{"compound": "aluminum tantalate", "space_group": "C2/m", "method": "DFT (PBEsol)", "unit cell dimension a [Å]": 12.15, "b-axis length [Å]": 3.782, "c [Å]": 6.454, "observed": "a = 12.135, b = 3.776, c = 6.449 Å (database entry for the structure in Z. Anorg. Allg. Chem. 596, on the paper's own axes)"}
{"compound": "gallium phosphide", "system": "Si substituting for P, sublattice concentration 1/16", "method": "DFT (PBEsol)", "unit cell dimension a [Å]": 5.444, "doped-site bond distance d_avg, averaged over the 4 nearest neighbours [Å]": 2.363, "relative variation of the volume per atom [%]": 0.457}
{"compound": "Cl6 Si1 Zn1", "space_group": "R-3", "method": "DFT (PBE)", "unit cell dimension a [Å]": 6.071, "c [Å]": 16.17, "crystal density [g/cc]": 2.955, "mean nearest-neighbor separation [Å]": 2.277, "shortest interatomic distance d_min [Å]": 2.243}
{"compound": "Al2 As3 Sc1", "space_group": "P-6m2", "method": "DFT (PBEsol)", "unit cell dimension a [Å]": 3.742, "c [Å]": 9.265}
{"compound": "InGa3SeS3", "space_group": "P3m1", "system": "As substituting for Se, 1 in 4", "method": "PBE+D3(BJ)", "unit cell dimension a [Å]": 3.726, "c [Å]": 15.49, "doped-site bond distance d_avg, averaged over the 3 nearest neighbours [Å]": 2.397, "relative variation of the volume per atom [%]": -0.906}
{"compound": "rocksalt nickel oxide", "system": "Al substituting for Ni, x_Al = 25%", "method": "DFT (PBEsol)", "remark": "not the ground state", "unit cell dimension a [Å]": 4.108, "doped-site bond distance d_avg, averaged over the 6 nearest neighbours [Å]": 2.054, "relative variation of the volume per atom [%]": 0.830}
{"compound": "ordered Zr0.5Ti0.5SiGe", "space_group": "P2", "system": "W substituting for Zr (next to 6 Ge and 4 Si), sublattice concentration 1/4", "method": "DFT (PBEsol)", "unit cell dimension a [Å]": 6.112, "b-axis length [Å]": 4.970, "c [Å]": 6.102, "doped-site bond distance d_avg, averaged over the 10 nearest neighbours [Å]": 2.727, "relative variation of the volume per atom [%]": -2.656}
{"compound": "S4 Sn1 Ti1", "space_group": "P2/m", "method": "PBE+D3(BJ)", "unit cell dimension a [Å]": 5.569, "b-axis length [Å]": 3.522, "c [Å]": 6.239, "crystal density [g/cc]": 4.002, "mean nearest-neighbor separation [Å]": 2.467, "∠(a, c) of the conventional cell [degrees]": 91.23}
{"compound": "tantalum monoboride", "system": "(110) surface slab, ≈11-Å-thick layer", "method": "DFT (PBE)", "unit cell dimension a [Å]": 3.249, "b-axis length [Å]": 4.595, "mean nearest-neighbor separation [Å]": 2.257, "distance between the outermost atomic planes [Å]": 9.842}
{"compound": "ordered Ge1.5Si1.5N4", "space_group": "Cc", "system": "O substituting for N (site 5 of 8), sublattice concentration 1/16", "method": "DFT (PBEsol)", "unit cell dimension a [Å]": 8.037, "b-axis length [Å]": 13.83, "c [Å]": 5.841, "doped-site bond distance d_avg, averaged over the 3 nearest neighbours [Å]": 1.895, "relative variation of the volume per atom [%]": 1.445}
{"compound": "Hf2CO", "space_group": "R-3m", "method": "DFT (r2SCAN)", "unit cell dimension a [Å]": 3.246, "c [Å]": 16.05}
{"compound": "tin telluride", "space_group": "Immm", "system": "Al substituting for Sn, -2% (110) epitaxial strain, dopant fraction 1/16", "method": "DFT (PBEsol)", "unit cell dimension a [Å]": 4.349, "b-axis length [Å]": 4.479, "c [Å]": 6.150, "doped-site bond distance d_avg, averaged over the 6 nearest neighbours [Å]": 2.975, "relative variation of the volume per atom [%]": -0.791}
{"compound": "wurtzite InN", "space_group": "P63mc", "system": "Ge substituting for N, 1 in 18", "method": "DFT (PBEsol)", "unit cell dimension a [Å]": 3.558, "c [Å]": 5.817, "doped-site bond distance d_avg, averaged over the 4 nearest neighbours [Å]": 2.493, "relative variation of the volume per atom [%]": 3.571}
{"compound": "ordered Mg0.2Zn0.8S0.2Se0.8", "space_group": "R3m", "method": "DFT (PBEsol)", "unit cell dimension a [Å]": 3.976, "c [Å]": 49.06}
{"compound": "C2 Si1 W1", "space_group": "P3m1", "system": "P substituting for C (next to 4 Si), at a (0001) biaxial strain of -0.5% (ordered structure's axes), site fraction 1/16", "method": "DFT (PBEsol)", "unit cell dimension a [Å]": 3.077, "c [Å]": 11.29, "doped-site bond distance d_avg, averaged over the 4 nearest neighbours [Å]": 2.183, "relative variation of the volume per atom [%]": 1.548}
{"compound": "InGa2AlO6", "space_group": "R3", "system": "Ge substituting for In, 1 in 4", "method": "DFT (PBE)", "unit cell dimension a [Å]": 5.120, "c [Å]": 13.81, "doped-site bond distance d_avg, averaged over the 6 nearest neighbours [Å]": 2.115, "relative variation of the volume per atom [%]": -0.579}
{"compound": "rocksalt scandium phosphide", "space_group": "Fm-3m", "system": "Zr substituting for Sc, x_Zr = 6.25%", "method": "DFT (PBEsol)", "unit cell dimension a [Å]": 5.251, "doped-site bond distance d_avg, averaged over the 6 nearest neighbours [Å]": 2.624, "relative variation of the volume per atom [%]": -0.181}
{"compound": "ordered Hf0.75Ti0.25O2", "space_group": "Fmm2", "system": "Ta substituting for Hf (4-fold site), sublattice concentration 1/6", "method": "DFT (PBEsol)", "unit cell dimension a [Å]": 6.670, "b-axis length [Å]": 7.467, "c [Å]": 10.34, "doped-site bond distance d_avg, averaged over the 4 nearest neighbours [Å]": 1.938, "relative variation of the volume per atom [%]": 0.626}
{"compound": "α-lead(II) oxide", "method": "rev-vdW-DF2", "unit cell dimension a [Å]": 4.033, "crystal density [g/cc]": 9.047, "mean nearest-neighbor separation [Å]": 2.341, "average interlayer distance d [Å]": 5.039, "observed": "a = 3.96 Å (litharge (red, α, B10 type)), density = 9.2 g/cm³ (litharge)"}
{"compound": "Nb1 Se4 Y1", "space_group": "P2/m", "system": "Mo substituting for Nb, sublattice concentration 1/4", "method": "rev-vdW-DF2", "unit cell dimension a [Å]": 5.977, "b-axis length [Å]": 3.704, "c [Å]": 6.699, "doped-site bond distance d_avg, averaged over the 6 nearest neighbours [Å]": 2.588, "relative variation of the volume per atom [%]": -1.183}
{"compound": "Se1 Ta1 Te1", "space_group": "R3m", "system": "Bi substituting for Se, x_Bi = 25%", "method": "PBE+D3(BJ)", "unit cell dimension a [Å]": 3.497, "c [Å]": 20.14, "doped-site bond distance d_avg, averaged over the 3 nearest neighbours [Å]": 2.919, "relative variation of the volume per atom [%]": 1.426}
{"compound": "WMoN2", "space_group": "P63/mmc", "system": "O substituting for N, 25% O", "method": "DFT (PBEsol)", "unit cell dimension a [Å]": 2.831, "c [Å]": 13.05, "doped-site bond distance d_avg, averaged over the 6 nearest neighbours [Å]": 2.400, "relative variation of the volume per atom [%]": 13.92}
{"compound": "K2MgH4", "space_group": "I4/mmm", "system": "Ca substituting for K, under +3.6% of biaxial strain in the (001) plane, 1 in 18", "method": "DFT (PBEsol)", "unit cell dimension a [Å]": 4.135, "c [Å]": 13.14, "doped-site bond distance d_avg, averaged over the 9 nearest neighbours [Å]": 2.523, "relative variation of the volume per atom [%]": -0.242}
{"compound": "Li4 O4 W1", "space_group": "I4/m", "method": "DFT (PBE)", "unit cell dimension a [Å]": 7.792, "c [Å]": 3.103, "crystal density [g/cc]": 4.857, "mean nearest-neighbor separation [Å]": 1.921, "shortest interatomic distance d_min [Å]": 1.918}
{"compound": "diamond (carbon)", "method": "DFT (PBE)", "unit cell dimension a [Å]": 3.573, "crystal density [g/cc]": 3.497, "mean nearest-neighbor separation [Å]": 1.547, "average bond length from C to its 4 closest atoms [Å]": 1.547, "observed": "a = 3.56 Å (diamond), density = 3.5 g/cm³ (diamond (bort))"}
{"compound": "stishovite (silica)", "space_group": "P42/mnm", "system": "Al substituting for Si, sublattice concentration 1/8", "method": "DFT (LDA)", "unit cell dimension a [Å]": 4.185, "c [Å]": 2.689, "doped-site bond distance d_avg, averaged over the 6 nearest neighbours [Å]": 1.845, "relative variation of the volume per atom [%]": 1.675}
{"compound": "ordered Ge0.5Si0.5C", "space_group": "P3m1", "method": "PBE+D3(BJ)", "unit cell dimension a [Å]": 3.177, "c [Å]": 6.653}
{"compound": "C5 Ge1 Si5 Sn1", "space_group": "Cm", "method": "DFT (PBEsol)", "unit cell dimension a [Å]": 5.671, "b-axis length [Å]": 9.972, "c [Å]": 5.722}
{"compound": "C1 Ge3 Si4", "space_group": "P-43m", "system": "N substituting for Ge, sublattice concentration 1/12", "method": "DFT (PBEsol)", "unit cell dimension a [Å]": 5.166, "doped-site bond distance d_avg, averaged over the 4 nearest neighbours [Å]": 1.972, "relative variation of the volume per atom [%]": -4.694}
{"compound": "sulvanite Cu3NbS4", "space_group": "P-43m", "system": "Cl substituting for S, 25% Cl", "method": "DFT (PBEsol)", "unit cell dimension a [Å]": 5.436, "doped-site bond distance d_avg, averaged over the 4 nearest neighbours [Å]": 2.750, "relative variation of the volume per atom [%]": 0.761}
{"compound": "SnGe3Si2N8", "space_group": "Pm", "method": "DFT (PBEsol)", "unit cell dimension a [Å]": 7.868, "b-axis length [Å]": 3.076, "c [Å]": 7.986}
{"compound": "Ba2 O6 Sn1 Ti1", "space_group": "Amm2", "method": "DFT (PBEsol)", "unit cell dimension a [Å]": 8.054, "b-axis length [Å]": 5.774, "c [Å]": 5.795, "crystal density [g/cc]": 6.621, "mean nearest-neighbor separation [Å]": 2.125, "average bond length from Sn to its 6 closest atoms [Å]": 2.057}